First-principles data

When TlAg<sub>2</sub>(CO<sub>3</sub>)<sub>2</sub> in P-1, #2 is calculated with hybrid DFT (HSE06), the largest absolute integrated magnetization in any Ag atomic sphere is 0.18 μ_B and the largest absolute integrated magnetization in any O atomic sphere is 0.12 μ_B.

When K4Mn3F12 in I41/amd is calculated with hybrid DFT (HSE06), the largest absolute integrated magnetization in any Mn atomic sphere is 4.20 μ_B.

We ran hybrid DFT (HSE06) on Sr2MnMoO6 in C2/c and found that its largest absolute integrated magnetization in any Mn atomic sphere is 4.17 μ_B. Experimentally, Sr2MnMoO6 (P21/c) has an ordered moment of 4.17 μB (for Mn, 1.8 K, neutron powder diffraction).

When MgUF5 in C2/c is calculated with hybrid DFT (HSE06), the largest absolute integrated magnetization in any U atomic sphere is 2.43 μ_B.

When Rb<sub>2</sub>NaVF<sub>6</sub> in R-3m, #166 is calculated with hybrid DFT (HSE06), the largest absolute integrated magnetization in any V atomic sphere is 1.55 μ_B.

We ran hybrid DFT (HSE06) on CaCuHg<sub>2</sub>F<sub>8</sub> in P-1, #2 and found that its largest absolute integrated magnetization in any Cu atomic sphere is 0.81 μ_B.

We ran hybrid DFT (HSE06) on CsV<sub>2</sub>P<sub>5</sub>O<sub>16</sub> in Pc, #7 and found that its largest absolute integrated magnetization in any V atomic sphere is 1.54 μ_B.

When K<sub>3</sub>NaV<sub>2</sub>Cl<sub>9</sub> in C2/m, #12 is calculated with hybrid DFT (HSE06), the largest absolute integrated magnetization in any V atomic sphere is 2.10 μ_B.